1. InGaBN₃ [#176]: DFT-LDA (remark: doubtful: it includes the strain energy of another functional's geometry) enthalpy of mixing ΔH_mix from the P63/mcm end members InB₂N₃ and InGa₂N₃ -12.17 meV per atom
2. monoclinic LaNbO₄, (010) surface, 17.1 Å thick: GGA-PBE calculated smallest direct gap 3.470 eV [experiment: LaNbO4 (C2/c): optical gap 4.35 eV (from a fit that allows for excitons, at an unstated temperature, by diffuse reflectance, on a powder)]
3. HfTiSiGe [#47], Ga_Ge, x_Ga = 25%: revPBE density of electronic states g(E) within roughly 0.4 eV on either side of the Fermi level 0.603 states/eV per atom
4. Mn2CoNi [P4/mmm]: DFT-LDA net spin moment 2.09 μB/atom
5. AgIn [#12], (100) surface, 12.2 Å thick: DFT-LDA (remark: doubtful: it includes the strain energy of another functional's geometry) surface energy 0.84 J/m^2
6. HfSiC₂ [#156]: HSE calculated band gap 1.92 eV
7. 2H-SiC [#186]: GGA-PBE calculated smallest direct gap 3.972 eV [experiment: SiC (cubic, F-43m): smallest direct gap 6.0 eV (300 K)]
8. Ga₃AlAs₄ [#6], neutral Liᵢ, 32 atoms per supercell, pure elements as reference: SevenNet-0+D3(BJ) (machine-learned potential) formation enthalpy -0.75 eV
9. Pd₃Hg [#194]: GGA-PBEsol (remark: doubtful) density of electronic states g(E) within roughly 0.4 eV on either side of the Fermi level 0.785 states/eV per atom
10. In₄Ga₃As₇ [#8], Fe_Ga (site 3 of 3), 1-in-9 replacement: GGA-PBEsol (remark: doubtful: the moment doesn't fit the electron count, so bands are partly filled on this k-mesh) net μ_spin per cell 3.222 Bohr magnetons, max. atomic spin moment ms 2.702 Bohr magnetons
11. hexagonal ZnIn₂S₄ [#186]: r²SCAN+D3(BJ) lattice parameter a 3.873 angstrom, cell length c 24.44 angstrom, D_calc 4.426 g/cc, average nearest-neighbor distance 2.436 angstrom, mean interlayer d-spacing 12.22 angstrom [experiment: a = 3.85, c = 24.68 Å (diffraction); ZnIn2S4 (layered hexagonal): density 4.38 g/cm³]
12. TaVO5 [P21/m], (010) surface, 3.7 Å film: r²SCAN EA 4.94 eV